Calculated properties

crystal; symmetry; case; theory; remark; result; lab value
Pd2Cu3; C2/m, monoclinic; -; LDA; -; DOS within ~0.2 eV of E_F 0.327 states/eV per atom; -
pyrochlore Lu2V2O7; Fd-3m; at 12 GPa; r2SCAN-L; -; "DOS within ~0.4 eV of E_F 0.286 states/eV per atom; spin polarization around the Fermi energy 99.00 %; maximum local spin moment 0.975 Bohr magnetons"; Lu2V2O7 (Fd-3m) at ambient pressure: ordered moment 0.97 μB (powder, for V, 5 K, SQUID saturation moment per V)
LiPdH; P4/mmm, tetragonal; -; r²SCAN; -; "lattice constant a 2.776 Å; cell parameter along the c axis 3.927 Å; ρ 6.274 g/cm³; ⟨d_NN⟩ 1.963 Å"; -
ordered LaP0.5Sb0.5; R-3m, rhombohedral; -; PET-MAD-S 1.6 (machine-learned potential); -; cell volume per atom 31 A^3/atom; -
BaCaMo4O8; Amm2; +2.4% uniaxial strain along [001]; HSE; -; "DOS within ~0.4 eV of E_F 0.183 states/eV per atom; strain energy 5.899 meV atom⁻¹; longitudinal stress in uniaxial tension (+) or compression (−) 6.779 GPa"; -
La2TiTe; R-3m, rhombohedral; -; GGA-PBEsol; not the ground state; "elastic stiffness constant C12 28.35 GPa; elastic stiffness constant C13 38.09 GPa; elastic stiffness constant C33 82.07 GPa; elastic stiffness constant C44 19.21 GPa; maximum local spin moment 1.499 Bohr magnetons; Hill-averaged Poisson ratio 0.374"; -
Cu2SnS3; Imm2, orthorhombic; -; r²SCAN; -; cell volume per atom 20 A^3/atom; Cu2SnS3 (Cc): volume 20.11 Å³/atom (diffraction)
MnRh2Ga; Fm-3m; -1.5% uniaxial strain along [001]; r2SCAN+rVV10; -; "DOS within ~0.2 eV of E_F 0.575 states/eV per atom; average Fermi velocity 3.124 10⁵ m/s; spin polarization around the Fermi energy 65.33 %; maximum local spin moment 3.805 Bohr magnetons; strain energy 1.859 meV atom⁻¹; longitudinal stress in uniaxial tension (+) or compression (−) -3.045 GPa"; -
CsAg2ScP2O8; P-3m1; -; GGA-PBEsol; without LO-TO splitting; highest-frequency Γ mode without LO–TO splitting 1119 cm-1; -
WNi; Pmma, orthorhombic; -; GGA-PBEsol; -; enthalpy of formation 0.0 eV/atom; -
BaSiS3; C2/m, monoclinic; -; HSE; -; computed band gap 3.9 eV; -
Mo2O3; R-3c; +1.5% uniaxial strain along [11-20]; HSE12s; -; cell volume per atom 10 A^3/atom; -
CdGePAs; I2_12_12_1, orthorhombic; -; r²SCAN; -; bulk modulus B 68 GPa; -
ordered Mg0.5Zn0.5La; P4/mmm, tetragonal; -; HSE; without LO-TO splitting; highest-frequency Γ mode without LO–TO splitting 187 cm-1; -
Zr4GaGeC2; P-6m2, hexagonal; -; GGA-PBEsol; -; "DOS within ~0.2 eV of E_F 0.336 states/eV per atom; shear modulus (VRH average) 95.69 GPa; Young's modulus (Voigt–Reuss–Hill average) 235.7 GPa; elastic stiffness constant C11 275.2 GPa; elastic stiffness constant C12 82.47 GPa; elastic stiffness constant C13 87.57 GPa"; -
LaZnAl; Imm2, orthorhombic; -1% (001) biaxial strain; r2SCAN+SOC; -; computed band gap 0.0 eV; -